DFT results

1. GeTe2 in C2/c: DFT (PBEsol) volume 33.7 Å³ per atom
2. monoclinic BiLa₆Se₅ in C2/m: DFT (PBEsol) volume 28.6 Å³ per atom
3. triclinic Sb₄In₂Se₃S₅Cl₂ in P1: PET-OMAD-S (machine-learned potential) volume 22.9 Å³ per atom
4. low cristobalite (SiO₂): non-SCC DFTB (tight binding) volume 13.5 Å³ per atom; vs measured: volume 14.35 Å³/atom (diffraction)
5. trigonal ZrSc₂N₃ in P3̄m1: PET-OMat-S (machine-learned potential) volume 11.7 Å³ per atom
6. trigonal AgCoSb₂ in P3̄m1: HSE12 volume 20.0 Å³ per atom
7. Cu2BrCl3 in Pm: r²SCAN+D3(BJ) volume 22.2 Å³ per atom
8. orthorhombic FeTaGe in Pnma: DFT (PBEsol) volume 13.8 Å³ per atom
9. orthorhombic Cd₅ZnHg₆Se₄Te₈ in Fmm2: Stillinger-Weber (force field) volume 31.2 Å³ per atom
10. Ti4AgZn in P4/mmm: AM05 volume 16.1 Å³ per atom
11. rhombohedral CuPt₃CaBa in R3m: DFT-LDA volume 18.5 Å³ per atom
12. Sn4Cd4S4Te3Se in Fmm2: DFT (PBEsol) volume 24.9 Å³ per atom
13. KAs2 in C2/m: r2SCAN meta-GGA volume 29.2 Å³ per atom
14. tetragonal NbZr₂Sb in P4/mmm: r2SCAN meta-GGA volume 21.1 Å³ per atom
15. orthorhombic Ga₅PSb₄ in Imm2: DFT (PBEsol) volume 26.6 Å³ per atom
16. MgCd2SSe2 in Immm: r2SCAN meta-GGA volume 21.4 Å³ per atom